First-principles data

With OFR2, we obtain for Sr2RuGa (No. 160) (at 1.5 GPa) an average volume per atom of 30 A^3/atom. With r²SCAN, we obtain for ScAlN2 (No. 166) (+6.75% shear strain between [1-100] and [11-20]) an average nearest-neighbor distance of 2.063 angstrom, a distance from aluminum to the closest atom in its first coordination shell of 2.024 angstrom and a largest Al–ligand distance in the first coordination shell of 2.153 angstrom. With r²SCAN, we obtain for MnP-type palladium monosilicide (No. 62) a largest Si–ligand distance in the first coordination shell of 2.756 angstrom. With B1WC, we obtain for GaAl5P6 (No. 115) a computed direct gap Eg,dir of 2.326 eV. Calculations on MgLaNiSi2 (No. 119) with r²SCAN yield an electrical resistivity at 300 K of 19 μΩ-cm. With GGA-PBEsol, we obtain for manganese fluorotitanate (No. 225) (-1% uniaxial strain along [111]) (remark: without LO-TO splitting) a highest Γ-point phonon frequency of 617 cm-1. Calculations on Zr3Sn (P63/mmc) with DFT-LDA yield an average volume per atom of 21 A^3/atom. Experiment gives Zr3Sn (Pm-3n) a volume of 22.31 Å³/atom (diffraction). With mBEEF, we obtain for Mg2Si2PSb3 (No. 5) a ΔEf of -0.2 eV/atom.